GGA-PBE predicts that AuPtSi3V (space group No. 26) has an a of 3.533 Å, a lattice constant b of 9.157 Å and a unit-cell parameter c of 5.520 Å.
GGA-PBE predicts that Co (space group Fm-3m) (+1% uniaxial strain along [111]) has an a of 3.530 Å, a D_calc of 8.903 g cm⁻³, a mean NN distance of 2.486 Å, a shortest Co nearest-neighbour distance of 2.486 Å, a largest Co–ligand distance in the first coordination shell of 2.506 Å and a mean transverse normal strain of -0.211 %. Experimentally, unstrained Co (cubic, Fm-3m) has a density of 8.79 g/cm³ (X-ray). Experimentally, unstrained Co (fcc, Fm-3m) has a = 3.545 Å (bulk).
GGA-PBEsol gives RuCoSi4 (space group R-3m) (at 1.5 GPa) an a of 3.731 Å, a unit-cell parameter c of 20.16 Å, a D_calc of 5.580 g cm⁻³, a mean NN distance of 2.296 Å, a shortest Si nearest-neighbour distance of 2.245 Å and a largest Si–ligand distance in the first coordination shell of 2.721 Å.
GGA-PBE gives Tl8V4Y (space group No. 139) an a of 10.14 Å and a unit-cell parameter c of 5.797 Å.
r²SCAN predicts that Nb3O8W (space group No. 65) has an a of 6.987 Å, a lattice constant b of 7.019 Å, a unit-cell parameter c of 5.697 Å, a D_calc of 7.020 g cm⁻³, a mean NN distance of 1.999 Å and a shortest Nb nearest-neighbour distance of 2.014 Å.
GGA-PBE predicts that a free-standing 2D crystal of moly disulfide has an a of 3.179 Å, a lattice constant b of 5.721 Å, a mean NN distance of 2.418 Å, a thickness between the outermost atoms of 3.466 Å, a shortest Mo nearest-neighbour distance of 2.389 Å and a largest Mo–ligand distance in the first coordination shell of 2.772 Å.
DFT-LDA gives dimagnesium titanate (space group No. 91) (biaxially strained by -3% in the (001) plane) an a of 5.742 Å, a unit-cell parameter c of 8.590 Å, a D_calc of 3.763 g cm⁻³, a mean NN distance of 1.916 Å, a shortest O nearest-neighbour distance of 1.865 Å and a largest O–ligand distance in the first coordination shell of 2.079 Å. In the lab, unstrained Mg2TiO4 (P4322) shows a = 5.977, c = 8.416 Å (powder XRD). In the lab, unstrained Mg2TiO4 (tetragonal, P4122) shows a density of 3.52 g/cm³.
PBE+U gives NaLiCr2O4 (space group P2) an a of 5.207 Å, a lattice constant b of 2.992 Å, a unit-cell parameter c of 5.447 Å and a β (conventional cell) of 108.7 °.
GGA-PBEsol predicts that Al2LaS6Y (space group No. 155) (biaxially strained by -1.2% in the (0001) plane) has an a of 6.594 Å, a unit-cell parameter c of 15.32 Å, a D_calc of 4.095 g cm⁻³, a mean NN distance of 2.433 Å, a shortest Y nearest-neighbour distance of 2.661 Å and a largest Y–ligand distance in the first coordination shell of 2.661 Å.
GGA-PBE gives LaNaO6Zr2 (space group No. 121) (biaxially strained by +2% in the (001) plane) an a of 5.840 Å, a unit-cell parameter c of 8.274 Å, a D_calc of 5.181 g cm⁻³, a mean NN distance of 2.198 Å, a shortest Na nearest-neighbour distance of 2.697 Å and a largest Na–ligand distance in the first coordination shell of 2.920 Å.
GGA-PBE gives Na2LiClBr2 (space group P3m1) an a of 4.056 Å, a unit-cell parameter c of 10.03 Å, a D_calc of 2.883 g cm⁻³, a mean NN distance of 2.838 Å, a shortest Cl nearest-neighbour distance of 2.744 Å and a largest Cl–ligand distance in the first coordination shell of 2.850 Å.
GGA-PBE predicts that trilayer nickelate La-438 has an a of 3.969 Å, a unit-cell parameter c of 26.32 Å, a D_calc of 6.885 g cm⁻³, a mean NN distance of 2.159 Å, a shortest La nearest-neighbour distance of 2.364 Å and a largest La–ligand distance in the first coordination shell of 2.639 Å. As measured, it has a = 3.97, c = 26.092 Å (single crystal, 295 K, synchrotron single-crystal XRD).
GGA-PBEsol predicts that N2OSiTi (space group No. 9) (biaxially strained by +1.2% in the (001) plane) has an a of 9.657 Å, a lattice constant b of 5.876 Å, a unit-cell parameter c of 5.032 Å, a D_calc of 2.790 g cm⁻³, a mean NN distance of 1.716 Å and a shortest Si nearest-neighbour distance of 1.642 Å.
GGA-PBEsol gives LiNiO2 (space group C2/m) an a of 5.121 Å, a lattice constant b of 2.776 Å, a unit-cell parameter c of 5.032 Å, a D_calc of 4.894 g cm⁻³, a mean NN distance of 1.936 Å and a β (conventional cell) of 112.1 °. Experiment gives LiNiO2 (R-3m) a density of 4.78 g/cm³.
GGA-PBE predicts that manganous sulfide (space group No. 36) has an a of 3.901 Å, a lattice constant b of 6.632 Å, a unit-cell parameter c of 6.402 Å, a D_calc of 3.489 g cm⁻³, a mean NN distance of 2.368 Å and a shortest S nearest-neighbour distance of 2.368 Å. Experiment gives MnS (cubic, Fm-3m) a density of 3.99 g/cm³ (theoretical density).
GGA-PBE predicts that O8Si3Sn (space group No. 65) (biaxially strained by +2% in the (001) plane) has an a of 6.216 Å, a lattice constant b of 6.416 Å, a unit-cell parameter c of 5.644 Å, a D_calc of 4.883 g cm⁻³, a mean NN distance of 1.818 Å and a shortest O nearest-neighbour distance of 1.772 Å.
GGA-PBE predicts that CdHgO2 (space group P4/mmm) (+1.6% biaxial strain in the (001) plane) has an a of 3.492 Å, a unit-cell parameter c of 4.731 Å, a D_calc of 9.933 g cm⁻³, a mean NN distance of 2.365 Å, a shortest O nearest-neighbour distance of 2.365 Å and a largest O–ligand distance in the first coordination shell of 2.469 Å.
GGA-PBEsol predicts that Mg2Nb (space group No. 70) has an a of 5.350 Å, a lattice constant b of 8.766 Å, a unit-cell parameter c of 21.72 Å, a D_calc of 3.691 g cm⁻³ and a mean NN distance of 2.775 Å.
GGA-PBEsol predicts that In7Te10 (space group No. 155) has an a of 14.86 Å, a unit-cell parameter c of 18.88 Å, a D_calc of 5.741 g cm⁻³, a mean NN distance of 2.780 Å, a shortest In nearest-neighbour distance of 2.742 Å and a largest In–ligand distance in the first coordination shell of 2.864 Å. In experiments on In7Te10 (R32), a = 14.873, c = 18.91 Å (diffraction).
GGA-PBEsol gives S2SnZr (space group No. 166) an a of 3.464 Å, a unit-cell parameter c of 24.82 Å, a D_calc of 5.292 g cm⁻³, a mean NN distance of 2.726 Å, a shortest S nearest-neighbour distance of 2.556 Å and a largest S–ligand distance in the first coordination shell of 2.556 Å.
PBE+U gives CoCs4F12Mg3 (space group No. 166) an a of 6.174 Å and a unit-cell parameter c of 29.94 Å.
rev-vdW-DF2 gives O2PbZn (space group No. 99) an a of 4.009 Å, a unit-cell parameter c of 4.073 Å, a D_calc of 7.726 g cm⁻³, a mean NN distance of 2.118 Å, a shortest O nearest-neighbour distance of 2.033 Å and a largest O–ligand distance in the first coordination shell of 2.033 Å.
PBE+D3(BJ) gives Hf3Se10Zr2 (space group No. 164) an a of 3.728 Å, a unit-cell parameter c of 30.32 Å, a D_calc of 6.861 g cm⁻³, a mean NN distance of 2.676 Å, a shortest Se nearest-neighbour distance of 2.671 Å and a largest Se–ligand distance in the first coordination shell of 2.682 Å.
GGA-PBEsol gives C2In2Mn3Re3 (space group No. 99) (remark: not the ground state) an a of 4.036 Å, a unit-cell parameter c of 7.994 Å, a D_calc of 12.46 g cm⁻³, a mean NN distance of 2.139 Å, a shortest Mn nearest-neighbour distance of 1.881 Å and a largest Mn–ligand distance in the first coordination shell of 2.019 Å.